{"formula": "Ca2RuN2", "sg": "I4/mmm", "xc": "r²SCAN", "room-temperature resistivity [μΩ cm]": 31.7}
{"formula": "Hg5Zn2Te7", "sg": "I-4m2", "xc": "r²SCAN", "formation energy per atom [eV/atom]": -0.29}
{"formula": "Hf2Zr4TiVN4", "sg": "Imm2", "xc": "r²SCAN+SOC", "V/N [A^3/atom]": 14.7}
{"formula": "barium monoferrite (BaFe2S4)", "xc": "HSE03", "magnetization M [μ_B/atom]": 0.00}
{"formula": "NaCl-type gallium nitride", "xc": "GGA-PBEsol", "theoretical E_g^dir [eV]": 2.817, "measured": "GaN (P63mc): band gap = 3.42 eV (direct)"}
{"formula": "MgTl2Se4", "sg": "P-42m", "xc": "MS2", "remark": "doubtful: it includes the strain energy of another functional's geometry", "formation energy per atom [eV/atom]": -0.50}
{"formula": "RbNaMgO2", "sg": "C2/c", "case": "+3% biaxial strain in the (001) plane", "xc": "r²SCAN", "first-shell Rb bond distance (max.) [angstrom]": 3.314, "strain along the (001) plane normal [%]": -1.914}
{"formula": "Ti3Au", "sg": "Cmcm", "case": "same cell size and shape as Ti3Rh", "xc": "r²SCAN", "mean nearest-neighbor separation [angstrom]": 2.614, "mean Au-site bond distance (CN = 8) [angstrom]": 2.714}
{"formula": "MgZn2SSe2", "sg": "I-4m2", "case": "under biaxial strain of +1% in the (100) plane", "xc": "BEEF-vdW", "E_strained − E_unstrained [meV atom⁻¹]": 1.405, "average of the two in-plane principal stresses (tension taken as positive) [GPa]": 1.032}
{"formula": "ZrNiCuAl", "sg": "F-43m", "xc": "r²SCAN", "electronic density of states near the Fermi level (within about 0.2 eV) [states/eV per atom]": 0.419, "average v_F [10⁵ m/s]": 3.889}
{"formula": "HfPdCuIn", "sg": "Imm2", "xc": "HSE", "theoretical VBM–CBM gap [eV]": 0.00}
{"formula": "ordered Ta5Mo0.5W0.5", "sg": "C2/m", "xc": "EAM (force field)", "remark": "without LO-TO splitting", "highest phonon wavenumber at q = 0 (without LO–TO splitting) [cm⁻¹]": 201}
{"formula": "Cd4SSe2Te", "sg": "I-4", "xc": "r²SCAN", "m_e* [m_0]": 0.10}
{"formula": "ScSbO4", "sg": "P21/c", "xc": "mTASK", "direction-averaged hole mass m_h (harmonic mean) [m_0]": 1.869}
{"formula": "In3GaN3Sb", "sg": "Pmm2", "xc": "GGA-PBEsol", "Debye temperature (elastic) [K]": 293.9}
{"formula": "Hf2GaC", "sg": "R-3m", "xc": "PET-OMat-S (machine-learned potential)", "formation energy per atom [eV/atom]": -0.77}
{"formula": "La5YAu4Hg2", "sg": "I4mm", "xc": "HSEsol", "electronic density of states near the Fermi level (within about 0.4 eV) [states/eV per atom]": 0.686}
{"formula": "Cd2Sn3O8", "sg": "C2/m", "case": "1.5 GPa", "xc": "r²SCAN", "first-shell Cd bond distance (max.) [angstrom]": 2.380, "volume change [%]": -1.355}
{"formula": "Pt2AgAu", "sg": "P2/m", "case": "under biaxial strain of +1% in the (001) plane", "xc": "HSE", "V/N [A^3/atom]": 16.3}
{"formula": "ordered In0.5Ga0.5Sb", "sg": "P-4m2", "xc": "GGA-PBEsol", "remark": "without LO-TO splitting", "highest phonon wavenumber at q = 0 (without LO–TO splitting) [cm⁻¹]": 207}
{"formula": "WMnMoAl", "sg": "F-43m", "xc": "SCAN", "magnetization M [μ_B/atom]": 0.75}
{"formula": "ordered Ga0.2Al0.8N", "sg": "Immm", "case": "9 GPa", "xc": "r²SCAN", "remark": "without LO-TO splitting", "highest phonon wavenumber at q = 0 (without LO–TO splitting) [cm⁻¹]": 830}
{"formula": "CuGaC4P3N", "sg": "R3m", "xc": "GGA-PBEsol", "remark": "doubtful: it relaxed to a cell whose proportions differ from the given one's by over 8%", "static relative permittivity": 4.8}
{"formula": "SrO2", "sg": "C2/c", "xc": "r²SCAN", "V/N [A^3/atom]": 15.0, "measured": "SrO2 (I4/mmm): volume = 13.76 Å³/atom (diffraction)"}
{"formula": "ScInS2", "sg": "P63/mmc", "xc": "HSE", "lattice parameter a [angstrom]": 3.738, "lattice parameter c [angstrom]": 14.94, "density ρ [g/cm3]": 4.113, "mean nearest-neighbor separation [angstrom]": 2.731}
{"formula": "LaHfP2", "sg": "R-3m", "xc": "r²SCAN", "electronic density of states near the Fermi level (within about 0.2 eV) [states/eV per atom]": 0.353, "average v_F [10⁵ m/s]": 6.746, "orientationally averaged unscreened plasma frequency [eV]": 4.735, "ħω_p,ab [eV]": 4.799, "c-axis Drude plasma frequency [eV]": 4.606, "bulk resistivity × MFP, directional mean [10⁻¹⁶ Ω m²]": 16.20}
{"formula": "Ag2ZnSnTe4", "sg": "I-42m", "xc": "r²SCAN", "remark": "without LO-TO splitting", "highest phonon wavenumber at q = 0 (without LO–TO splitting) [cm⁻¹]": 187}
{"formula": "Al2BP2As", "sg": "P3m1", "xc": "mBJ", "remark": "doubtful", "m_e* [m_0]": 0.40}
{"formula": "AcAgOSe", "sg": "P4/nmm", "case": "(110) in-plane biaxial strain of +1.5%, no out-of-plane cell relaxation", "xc": "GGA-PBEsol", "remark": "without LO-TO splitting", "highest phonon wavenumber at q = 0 (without LO–TO splitting) [cm⁻¹]": 409}
{"formula": "FeTaSe3", "sg": "P21/m", "xc": "LDA", "remark": "not the ground state", "electronic density of states near the Fermi level (within about 0.4 eV) [states/eV per atom]": 0.652, "degree of spin polarisation around E_F [%]": -29.88, "largest local spin magnetic moment μ_spin [μB]": 2.329}
{"formula": "GeNbSi2C3Sn", "sg": "Cm", "case": "on the lattice of GePbSi2C3Sn", "xc": "r²SCAN", "frequency of the lowest Γ-point optical mode (negative values denote imaginary frequencies) [cm⁻¹]": 111.7}
{"formula": "ZrSn2N4", "sg": "R3m", "xc": "GGA-PBEsol", "theoretical VBM–CBM gap [eV]": 0.98}